Simulation summary

| compound | symmetry | theory | remark | mean atomic volume [Å³/atom] | measured |
|---|---|---|---|---|---|
| tetragonal CaTiO3 | I4/mcm | GGA-PBE | - | 11.5 | volume = 11.76 Å³/atom (298 K, diffraction) |
| SrLaSn8 | Amm2 | GGA-PBEsol | - | 27.4 | - |
| Al1 In3 N6 Sc2 | P2/m | PET-OMat-S (machine-learned potential) | - | 11.8 | - |
| As2 Ba2 Cd1 | Cmc21 | GGA-PBEsol | - | 31.4 | volume = 32.18 Å³/atom (150 K, diffraction) |
| C1 Hf2 N1 | P4/mmm | PET-OMAD-S (machine-learned potential) | - | 11.8 | - |
| I1 P1 W1 | P63mc | r2SCAN+rVV10 | - | 20.9 | - |
| Cd2ZnS2Te | P1 | r²SCAN | - | 26.3 | - |
| TaPbSe2 | P-6m2 | PET-OMAD-S (machine-learned potential) | - | 23.7 | volume = 23.96 Å³/atom (diffraction) |
| Ge1 Si1 W1 | Cmcm | GGA-PBEsol | - | 14.2 | - |
| In1 O3 Sc1 | R32 | GGA-PBE | - | 12.5 | - |
| AgCrS2 | R3m | GGA-PBE | - | 18.5 | volume = 18.11 Å³/atom (diffraction) |
| Zr2Ag | I4/mmm | GGA-PBEsol | - | 20.6 | volume = 21.08 Å³/atom (diffraction) |
| InAlSb2 | Cm | GGA-PBE | - | 26.0 | - |
| VIr3 | Pm-3m | GGA-PBEsol | - | 13.7 | volume = 13.83 Å³/atom (diffraction) |
| Al1 As3 Ga3 Sb1 | R3m | MACE-MPA-0+D3(BJ) (machine-learned potential) | - | 24.2 | - |
| C3 Si1 | P-4m2 | MEAM (force field) | - | 7.0 | - |
| Al2 Ga1 | C2/m | GGA-PBEsol | - | 16.7 | - |
| Ba1 O4 Ru1 Sr1 | I4mm | LDA | - | 13.8 | - |
| Ge1 Pt6 Si2 | P-6 | r²SCAN | - | 14.9 | - |
| Ga4N3As | Cm | GFN1-xTB (tight binding) | - | 15.4 | - |
| Mo5 Nb1 | P2/m | r²SCAN | - | 16.0 | - |
| BiSbSTe2 | R3m | r2SCAN+rVV10 | - | 30.9 | - |
| Ge1 Ni2 Pt2 Si3 | Pm | GGA-PBE | - | 14.3 | - |
| ordered W0.5Mo0.5 | P21/m | EAM (force field) | - | 15.8 | - |
| Br5 Cd1 Cl1 Cs2 Pb1 | Pmmm | GGA-PBEsol | - | 36.2 | - |
| chalcopyrite magnesium silicon arsenide | - | LDA | - | 22.9 | - |
| HfTaTi2O8 | C2/m | r²SCAN | - | 11.4 | - |
| silver(I) selenide (Ag2Se) | P212121 | GGA-PBEsol | - | 19.1 | volume = 19.86 Å³/atom (290 K, diffraction) |
| ordered W0.5Mo0.5O3 | Pm | rVV10 | - | 12.9 | - |
| Al2 As1 Ga1 P2 | Imm2 | PBE+D3 | - | 21.5 | - |
| C1 Nb1 V1 | P3m1 | PET-OMat-S (machine-learned potential) | - | 12.6 | - |
| iron (Fe) | Fm-3m | GGA-PBEsol | doubtful | 9.8 | Fe (Im-3m): volume = 11.78 Å³/atom (298 K, diffraction) |